We ran PET-OMat-S (machine-learned potential) on Nb2CoIrNi8 (space group Pmn2_1) (2 + 2 superlattice) and found that its K0 is 221 GPa.
We ran PBEsol on CsGdSeS (space group P2/c) (2 + 2 superlattice) and found that its K0 is 40 GPa.
We ran r2SCAN on galena (lead sulphide) (space group Fm-3m) and found that its K0 is 58 GPa. As measured, it has a bulk modulus of 51 GPa (alpha, rock salt (B1), angle-dispersive powder XRD in DAC).
We ran PBEsol on Cs2MnCdBr6 (space group P-3m1) (1 + 1 superlattice) and found that its K0 is 14 GPa.
When Ti2CoAl2 (space group I4mm) is calculated with MACE-MPA-0 (machine-learned potential), the K0 is 138 GPa.
When Zr2CN (space group Pmmn) (2 + 2 superlattice) is calculated with r2SCAN, the K0 is 246 GPa.
We ran PET-OMat-S (machine-learned potential) on Ti4MnCr (space group Cmme) (2 + 2 superlattice) and found that its K0 is 125 GPa.
We ran MACE-MPA-0 (machine-learned potential) on CrRu2Ga2 (space group I4/mmm) and found that its K0 is 186 GPa.
When ordered Hf0.5Zr0.5B2 (space group P6/mmm) (1 + 1 superlattice) is calculated with PET-OMat-S (machine-learned potential), the K0 is 233 GPa.
We ran r2SCAN on ordered PdAl0.5Ga0.5 (space group P4/mmm) (3 + 3 superlattice) and found that its K0 is 162 GPa.
When Ga2SSe2 (space group I41md) is calculated with PET-OMat-S (machine-learned potential), the K0 is 26 GPa.
We ran PET-MAD-S 1.6 (machine-learned potential) on ScSeF (space group P4/nmm) and found that its K0 is 104 GPa.